Task: estimate the WC result for TlPbI3 (Cmcm, no. 63).
Answer: volume 40.1 Å^3/atom
In the lab, it shows a volume of 40.81 Å³/atom (diffraction).

Task: estimate the SevenNet-0 (machine-learned potential) result for Gd3CeO4 (Amm2, no. 38).
Answer: volume 19.5 Å^3/atom

Task: estimate the MACE-MPA-0 (machine-learned potential) result for Ti6GaBSb (P-6, no. 174) (+0.5% uniaxial strain along [0001]).
Answer: volume 16.1 Å^3/atom

Q: What does PBE+D3(BJ) give for 2H β-GaSe (+1% biaxial strain in the (0001) plane)?
A: The volume is 24.9 Å^3/atom.
Measurements on unstrained GaSe (P63/mmc) find a volume of 24.24 Å³/atom (diffraction).

Task: estimate the PET-MAD-S 1.6 (machine-learned potential) result for InP (P-6m2).
Answer: volume 21.6 Å^3/atom
Experimentally, InP (F-43m) has a volume of 25.27 Å³/atom (diffraction).

Task: estimate the SevenNet-0 (machine-learned potential) result for HfTe (P-6m2, no. 187).
Answer: volume 23.4 Å^3/atom

Task: estimate the GGA-PBEsol result for GeSi2O6 (C222, no. 21).
Answer: volume 14.7 Å^3/atom

Q: What does PET-OMAD-S (machine-learned potential) give for BaPO3 (P21/c) (+1.5% uniaxial strain along [100])?
A: The volume is 17.6 Å^3/atom.

Q: What does r2SCAN meta-GGA give for ordered Sn0.5Ge0.5Pb3 (P-42m, no. 111) (+0.75% biaxial strain in the (001) plane)?
A: The volume is 38.7 Å^3/atom.

Q: What does vdW-DF-C09 give for La2Ag3Au3Al4 (Amm2, no. 38)?
A: The volume is 19.8 Å^3/atom.

Task: estimate the optB88-vdW result for AsAlN2 (P3m1, no. 156).
Answer: volume 14.1 Å^3/atom

Task: estimate the GGA-PBEsol result for ordered Mg0.4Zn0.6O (R3m, no. 160) (-1.5% biaxial strain in the (11-20) plane).
Answer: volume 11.7 Å^3/atom

Q: What does PBE+U give for spinel MgCo2O4?
A: The volume is 9.7 Å^3/atom.

Q: What does PET-MAD-S 1.6 (machine-learned potential) give for Li4Ti2SiGeO10 (P-4m2, no. 115)?
A: The volume is 10.4 Å^3/atom.

Q: What does PET-OMat-S+D3(BJ) (machine-learned potential) give for Ga3AsSb2 (I-4m2, no. 119) (+1.5% biaxial strain in the (001) plane)?
A: The volume is 27.2 Å^3/atom.

Q: What does MACE-MPA-0 (machine-learned potential) give for Zr2Ni2ZnGe (Amm2, no. 38) (-2% uniaxial strain along [010])?
A: The volume is 15.2 Å^3/atom.

Task: estimate the r2SCAN meta-GGA result for fcc Ni.
Answer: volume 10.5 Å^3/atom
Measurements on it find a volume of 10.94 Å³/atom (293 K, diffraction).

Q: What does GGA-PBEsol give for SrBaRu2O6 (P4/mmm, no. 123)?
A: The volume is 12.3 Å^3/atom.

Task: estimate the rev-vdW-DF2 result for ZnSnO2 (P2_1/m, no. 11).
Answer: volume 15.4 Å^3/atom

Q: What does r2SCAN meta-GGA give for HgSb3 (I4/mmm, no. 139)?
A: The volume is 26.7 Å^3/atom.

Task: estimate the PET-OMat-S (machine-learned potential) result for AuGaSn (I4mm, no. 107).
Answer: volume 21.4 Å^3/atom

Q: What does PET-OMAD-S (machine-learned potential) give for ZrTiPd2Si4 (Pm) (+1% biaxial strain in the (100) plane)?
A: The volume is 15.5 Å^3/atom.

Task: estimate the PW91 result for TiGe2O6 (C222, no. 21).
Answer: volume 18.3 Å^3/atom

Task: estimate the GGA-PBE result for La2NiZnS6 (R-3, no. 148).
Answer: volume 20.0 Å^3/atom

Task: estimate the GFN1-xTB (tight binding) result for GeSi2 (Imm2).
Answer: volume 22.7 Å^3/atom

Task: estimate the DFT-LDA result for InGa5N6 (Cm, no. 8).
Answer: volume 11.8 Å^3/atom

Q: What does GGA-PBE give for HfZrTiN3 (P-6m2, no. 187) (+0.5% biaxial strain in the (0001) plane)?
A: The volume is 11.3 Å^3/atom.

Task: estimate the GGA-PBE result for AuAg2Sb2 (P-3m1) (at 2 GPa).
Answer: volume 21.5 Å^3/atom

Q: What does PBE+D4 give for CdS5 (Pmn2_1, no. 31)?
A: The volume is 27.6 Å^3/atom.

Task: estimate the GGA-PBE result for NaSc2AgO4 (C2/m).
Answer: volume 12.6 Å^3/atom

Q: What does r²SCAN+rVV10 give for Cd3Ga8 (Immm, no. 71)?
A: The volume is 20.0 Å^3/atom.

Task: estimate the GGA-PBEsol result for VCo2PtSi2 (P2_1/m, no. 11).
Answer: volume 12.0 Å^3/atom